Computed values

Calculations on rock-salt SZn in Fm-3m with GGA-PBE yield a cell volume per atom of 16.6 Å3/atom. In the lab, SZn (16-layer polytype, P63mc) shows a volume of 19.78 Å³/atom (diffraction).
With PBE+D3(BJ), we obtain for an ultrathin sheet of MoSeTe (remark: doubtful) a conduction band minimum below the vacuum level of 3.38 eV.
With GGA-PBEsol, we obtain for SnNi3 in Pmmn an E_form of -0.23 eV/atom. Experiment gives SnNi3 (LT, P63/mmc) a formation enthalpy of -93.8 kJ/mol (298 K).
Calculations on Mg4S2SeTe in Pm with GGA-PBE yield a ρ of 2.882 g/cm³, a mean nearest-neighbor separation of 2.523 Å, an a-axis length of 6.807 Å, a unit-cell parameter b of 4.241 Å, a c of 7.343 Å and a β (conventional cell) of 90.14 °.
Calculations on CoFe4NiPt2 in Pmmm ((1,1) superlattice) with SevenNet-l3i5 (machine-learned potential) yield a bulk elastic modulus of 185 GPa.
Calculations on an ultrathin sheet of Te2V (two stacked monolayers, same orientation, tellurium over hollow sites) with LDA (remark: doubtful) yield a mean density of states in a window of roughly ±0.2 eV centred on EF of 0.582 states/eV per atom and a spin polarisation near the Fermi level of -11.93 %.
With PBE+D3(BJ), we obtain for an ultrathin sheet of InTe (bilayer, one layer rotated by 180°, Te at the hollow site) a conduction band minimum below the vacuum level of 4.07 eV.
With GGA-PBE, we obtain for Au3CuSb2Sn2 in P2/m ((1,1) superlattice) a mean density of states in a window of roughly ±0.4 eV centred on EF of 0.406 states/eV per atom.